Computed values

* Ca2TiSnO6 (#99): GGA-PBEsol volume 12.5 Å3/atom
* tetrataenite (NiFe): BLYP electronic density of states near the Fermi level (within about 0.2 eV) 0.593 states/eV per atom, average Fermi velocity 4.700 10⁵ m/s, DOS spin polarization near EF -43.38 %, maximum local spin moment 2.612 μ_B [expt.: Fe0.5Ni0.5 (alloy, Fm-3m): ordered moment 2.6 μB (for Fe, neutron diffraction and magnetometry)]
* 2H-tungsten diselenide (#194), under biaxial strain of +1.2% in the (0001) plane: PBE+D3(BJ) volume 20.3 Å3/atom [expt.: unstrained WSe2 (P63/mmc): volume 20.26 Å³/atom (diffraction)]
* WVSeTe3 (#156), with the lattice vectors of WMoSeTe3: LDA maximum local spin moment 0.812 μ_B
* Sc2TaNbO8 (#3), +2.4% strain along the [100] axis, no transverse cell relaxation: GGA-PBEsol calculated bandgap 3.57 eV
* O1-NiO2 (P-3m1), +0.75% biaxial strain in the (0001) plane: GW (G0W0@PBE) calculated bandgap 1.45 eV
* HfZrTi2O8 (#21): GGA-PBE calculated minimum vertical band gap 2.138 eV
* Nb2Cu (#123): PET-OMat-S (machine-learned potential) Hill-averaged shear modulus GH 29.74 GPa, Hill Young's modulus EH 83.50 GPa, C11 191.7 GPa, C12 116.1 GPa, C13 132.4 GPa, C33 158.9 GPa
* Au2MnF6 (#136): PBE+U volume 15.4 Å3/atom
* Mn3Co3Sn2 (#38), under biaxial strain of -3% in the (001) plane: GGA-PBE maximum distance from Co to its first-shell neighbors 3.003 Å, (001) out-of-plane strain 2.840 %
* CaMnBi2 (P4/nmm), +4.5% shear strain between [110] and [001]: GGA-PBE (remark: not the ground state) electronic density of states near the Fermi level (within about 0.2 eV) 0.643 states/eV per atom, DOS spin polarization near EF -12.47 %, maximum local spin moment 3.528 μ_B, strain energy 2.723 meV per atom, shear component of the stress tensor 0.737 GPa [expt.: unstrained CaMnBi2 (P4/nmm): ordered moment 3.68 μB (single crystal, for Mn, 50 K, single-crystal neutron diffraction)]
* Sc3AlN4 (#11): GGA-PBEsol calculated bandgap 0.16 eV